According to evGW0, chalcopyrite magnesium silicon arsenide in I-42d has a calculated band-gap energy of 2.14 eV. When it is measured, the band gap is 1.83 eV. According to DFT-r2SCAN, the (11-22) surface of HfTa2 in P63/mmc has a specific surface energy of 2.15 J/m^2. According to DFT-r2SCAN, PuPt3 in Pm-3m has a formation energy per atom of -0.87 eV/atom. As measured, PuPt3 (Pm-3m) has a formation enthalpy of -219 kJ/mol, or -0.568 eV/atom (298 K, Knudsen effusion mass spectrometry). At the DFT-r2SCAN level, a (10-11)-oriented hexagonal YPt2In surface in P63/mmc shows an E_vac − E_F of 3.28 eV. At the DFT-r2SCAN level, orthorhombic Ba2AgCoN2 in Pmmm shows a bulk modulus of 74 GPa. According to r²SCAN+rVV10, tetragonal Cu2InGaTe4 in I-4 has a lattice thermal conductivity along the a axis at 300 K from the Boltzmann transport equation with r2SCAN of 8.75 W m-1 K-1, a κ_ph(300 K) parallel to b from the Peierls–Boltzmann equation at the r²SCAN level of 8.75 W m-1 K-1, a r2SCAN BTE lattice thermal conductivity along c at 300 K of 8.17 W m-1 K-1, a phonon mean-free-path at a normalised accumulated thermal conductivity of 0.5 at 300 K (Peierls–Boltzmann equation, r²SCAN) of 158.7 nm, a direction-averaged phonon thermal conductivity of the isotopically pure crystal at 300 K from the Boltzmann transport equation with r2SCAN of 8.68 W m-1 K-1 and a four-phonon contribution to the total scattering rate of heat-carrying phonons at 300 K (BTE, r2SCAN) of 15.7 %. According to DFT-r2SCAN, orthorhombic barium cerate in Pnma has a lattice thermal conductivity along the a axis at 300 K from the Boltzmann transport equation with r2SCAN of 1.93 W m-1 K-1, a κ_ph(300 K) parallel to b from the Peierls–Boltzmann equation at the r²SCAN level of 1.80 W m-1 K-1, a r2SCAN BTE lattice thermal conductivity along c at 300 K of 1.96 W m-1 K-1, a phonon mean-free-path at a normalised accumulated thermal conductivity of 0.5 at 300 K (Peierls–Boltzmann equation, r²SCAN) of 14.0 nm, a direction-averaged phonon thermal conductivity of the isotopically pure crystal at 300 K from the Boltzmann transport equation with r2SCAN of 1.90 W m-1 K-1 and a four-phonon contribution to the total scattering rate of heat-carrying phonons at 300 K (BTE, r2SCAN) of 17.9 %. At the Boltzmann equation in r²SCAN+rVV10 level, zincblende gallium antimonide in F-43m shows a ratio of coherence conductivity κ_c to total lattice thermal conductivity κ_L at 300 K (BTE with the r2SCAN functional) of 0.00 %, a highest-to-lowest directional ratio of lattice thermal conductivity κ_l at 300 K obtained by solving the BTE with r2SCAN force constants of 1.00, a smallest principal value of the lattice thermal conductivity tensor at 300 K from the Boltzmann transport equation with r²SCAN of 37.15 W m-1 K-1, a mean relative phonon linewidth at 300 K (BTE, r2SCAN) of 0.50 % and an orientation-averaged phonon thermal conductivity at 300 K from r²SCAN Boltzmann transport calculations of 37.15 W m-1 K-1. When it is measured, the thermal conductivity is 0.33 W/(cm K) (zincblende).